Simulation summary

niobium molybdenum arsenide (NbMoAs2) in Imm2, no. 44 by DFT (PBEsol) => calculated energy gap 0.0 eV
RbVF3 in Pm-3m by WC => magnetic moment per atom 0.0 μB per atom
ZnPtH6 in R-3 by DFT (PBEsol) => volume per atom 8 Å^3/atom
LaCo2B2 in I4/mmm, -1% biaxial strain in the (001) plane by DFT (r2SCAN) => softest optical mode frequency at q = 0 (negative if unstable) 121.8 cm-1, phonon-limited in-plane resistivity ρab at room temperature 24.75 micro-ohm cm, phonon contribution to the c-axis resistivity at room temperature 17.68 micro-ohm cm, electron-phonon coupling parameter 0.334, electron mean free path λ (300 K) 7.101 nm [experiment: unstrained LaCo2B2 (I4/mmm): resistivity 70 μΩ cm (polycrystal, 300 K, DC four-probe)]
black P in Cmce, -2.25% uniaxial strain along [100], other dimensions held by SCAN+rVV10 => density of electronic states g(E) within roughly 0.2 eV on either side of the Fermi level 0.014 states/eV per atom, energy relative to the unstrained structure 7.351 meV per atom, applied uniaxial stress (σ > 0 for tension) -5.335 GPa
cobalt palladium carbide (Co3PdC) in Pm-3m, no. 221 by DFT-LDA => magnetic moment per atom 0.6 μB per atom
Hf3Ta3Sn2 intermetallic in R32, no. 155 by hybrid DFT (HSE06) => calculated energy gap 0.0 eV
Mn3AgN in P-4m2 by AM05 => magnetic moment per atom 0.0 μB per atom
zirconium titanium cobalt silicide (ZrTi3Co4Si4) in I4mm, no. 107 by DFT (PBEsol) => density of electronic states g(E) within roughly 0.4 eV on either side of the Fermi level 0.740 states/eV per atom, GH 98.68 GPa, Hill-averaged Young's modulus 250.3 GPa, maximum phonon frequency at Γ (simulation cell) 445.3 cm-1, E_mix (ref. ZrCoSi and TiCoSi, both P4/nmm) 17.50 meV per atom, ν (Hill average) 0.269
La2NiGa3 intermetallic in Pmm2, no. 25 by DFT (PBEsol) => softest optical mode frequency at q = 0 (negative if unstable) 60.10 cm-1
Ga7P5Sb2 in R3m, no. 160 by PBEsol+D3(BJ) (remark: doubtful: it includes the strain energy of another functional's geometry) => heat of formation -0.2 eV atom⁻¹
Zr3AuAl3Si2 in P-62m by DFT (PBEsol) => compression modulus 138 GPa
BaMgSi3 in I-4m2 by DFT (PBEsol) (remark: without LO-TO splitting) => maximum zone-center phonon frequency (no LO-TO splitting) 333 cm-1
Zr4Ta4AgAu3 intermetallic in I4mm, no. 107 by DFT (PBEsol) => heat of formation -0.3 eV atom⁻¹
Al3InSbAs3 in P3m1, no. 156, (10-10)-plane biaxial strain: -3% by DFT (PBEsol) => volume per atom 25 Å^3/atom
MgCd5S4Te2 in P3m1, no. 156 by DFT (PBEsol) => lattice constant a 4.262 Å, cell length c 20.78 Å, D_calc 4.925 g cm⁻³, average nearest-neighbor distance ⟨dNN⟩ 2.570 Å
tantalum tungsten molybdenum silicide (TaWMo2Si8) in Pmmm, no. 47 by PET-OMat-S (machine-learned potential) => compression modulus 199 GPa
calcium iron ruthenium germanide (CaFeRuGe2) in I-4m2, no. 119 by PBEsol+SOC => density of electronic states g(E) within roughly 0.2 eV on either side of the Fermi level 0.720 states/eV per atom, largest atomic spin magnetic moment 2.085 Bohr magnetons, magnitude of the largest atomic orbital magnetic moment 0.069 Bohr magnetons
YAs2P in Pm, no. 6 by hybrid DFT (HSE06) (remark: doubtful) => calculated minimum direct energy gap 0.532 eV
calcium lead selenide (Ca2PbSe3) in P-3m1, no. 164 by hybrid DFT (HSE06) => heat of formation -1.7 eV atom⁻¹
HgMg2S2Se in R3m by MACE-MPA-0+D3(BJ) (machine-learned potential) => volume per atom 25 Å^3/atom
I8BrCl3 in P1, no. 1 by HSE06+D3(BJ) => volume per atom 38 Å^3/atom
BaPd2Zn intermetallic in R-3m, no. 166 by DFT (PBEsol) => calculated energy gap 0.0 eV
Ga2In5Sb3As4 in R3m, no. 160, uniaxial strain ∥ [0001]: -3.6% by CHGNet 0.3.0 (machine-learned potential) (remark: without LO-TO splitting) => maximum zone-center phonon frequency (no LO-TO splitting) 171 cm-1
ordered Cd0.5Zn0.5O in I41/amd, no. 141 by DFT (PBEsol) => density of electronic states g(E) within roughly 0.2 eV on either side of the Fermi level 0.122 states/eV per atom, GH 54.17 GPa, Hill-averaged Young's modulus 146.1 GPa, c11 219.1 GPa, c12 112.9 GPa, c13 132.3 GPa
W in Im-3m, no. 229, uniaxial strain ∥ [111]: -0.5% by r2SCAN+rVV10 => volume per atom 16 Å^3/atom [experiment: unstrained W (Im-3m): volume 15.85 Å³/atom (diffraction)]
Ca2RhPt3 intermetallic in R-3m, no. 166, under +2.25% shear between [1-100] and [0001] by DFT (r2SCAN) => average nearest-neighbor distance ⟨dNN⟩ 2.825 Å, minimum distance from Ca to its nearest neighbors 3.126 Å, d_max from Ca to its first coordination shell 3.305 Å
tantalum titanium carbide (Ta2TiC3) in P4/nmm, no. 129 by DFT (r2SCAN) => phonon-limited in-plane resistivity ρab at room temperature 22.11 micro-ohm cm, phonon contribution to the c-axis resistivity at room temperature 19.16 micro-ohm cm, electron-phonon coupling parameter 0.760, electron mean free path λ (300 K) 4.540 nm
strontium carbide (SrC6) in R-3m, no. 166 by vdW-DF3-opt1 => volume per atom 11 Å^3/atom
Al3BN2As2 in Cm, no. 8 by optB88-vdW => density of electronic states g(E) within roughly 0.2 eV on either side of the Fermi level 0.037 states/eV per atom
La6AsP2Sb3 in C2/m, no. 12 by HISS => calculated energy gap 0.0 eV
barium gallium oxide (Ba2Ga2O5) in Imma, no. 74 by hybrid DFT (HSE06) => effective mass of electrons 0.26 mₑ